Computed values

Task: estimate the HSE06+D3(BJ) result for Sb2Se2Te in R-3m, rhombohedral.
Answer: theoretical direct band gap 0.544 eV

Q: What does DD-r²SCANH give for strontium lead sulfide (SrPbS2) in R-3m, rhombohedral?
A: The theoretical direct band gap is 2.815 eV.

Task: estimate the HISS result for chalcopyrite CdSnAs2 ((100) biaxial strain, ε∥ = -1.5%, ε⊥ = 0).
Answer: theoretical direct band gap 0.780 eV, E_strained − E_unstrained 5.613 meV atom⁻¹ and average in-plane stress (σxx + σyy)/2 (tensile > 0) -2.194 GPa
Measurements on unstrained CdSnAs2 (chalcopyrite, I-42d) find a band gap of 0.26 eV (298 K).

Q: What does r²SCAN+D4 give for indium telluride (InTe) in R3m, rhombohedral?
A: The theoretical direct band gap is 0.779 eV.
Experiment gives InTe (tetragonal TlSe-type, I4/mcm) a band gap of 0.4 eV (77 K, scanning tunnelling spectroscopy).

Q: What does GGA-PBEsol give for Na2MgC2O6 in R-3m, rhombohedral?
A: The theoretical direct band gap is 3.420 eV.

Task: estimate the TPSSh result for lead titanium hafnium oxide (Pb2TiHfO6) in P4mm, tetragonal.
Answer: theoretical direct band gap 2.942 eV

Q: What does GLLB-SC give for Sc3InN4 in Pm-3m?
A: The theoretical direct band gap is 2.067 eV.

Q: What does PBE0 give for chalcopyrite ZnSnAs2?
A: The theoretical direct band gap is 1.288 eV.
Experiment gives ZnSnAs2 (I-42d) a band gap of 0.75 eV.